DFT results

Mn2RuSi [F-43m] by HISS → theoretical energy band gap 0.00 eV
Ag2CdSnSe2S2 [Pm] by HSE → theoretical energy band gap 0.28 eV
CuGaAl [I4mm, #107] by HSE → theoretical energy band gap 0.00 eV
RbKCd2As2 [P-3m1] by GGA-PBEsol → theoretical energy band gap 0.00 eV
Tl$_{2}$ZnF$_{4}$ [I4/mmm, #139] by EV93 → theoretical energy band gap 4.01 eV
InGa2AlAs4 [P-42m] by GGA-PBEsol → theoretical energy band gap 0.43 eV
ZnCd$_{3}$S$_{2}$Se$_{2}$ [Cm, #8] by M06-SX → theoretical energy band gap 2.00 eV
Ta$_{2}$VC$_{3}$ [P4/mmm, #123] by PBEsol+DMFT → theoretical energy band gap 0.00 eV
Zn2CdHgS3Se [Pm] by GLLB-SC → theoretical energy band gap 1.39 eV
Pt$_{2}$Cu$_{3}$Ni$_{3}$ [Fmmm, #69] by BEEF-vdW → theoretical energy band gap 0.00 eV
SNF [P-42$_{1}$c, #114] by r2SCAN+rVV10 → theoretical energy band gap 3.72 eV
Ba$_{2}$BiNbO$_{6}$ [C2/m, #12], uniaxial [001] strain of +1.6%, laterally clamped by HSE → theoretical energy band gap 3.08 eV [experiment: Ba2BiNbO6 (double perovskite, R-3): band gap 2.8 eV (film, 300 K, UV-vis-NIR absorption)]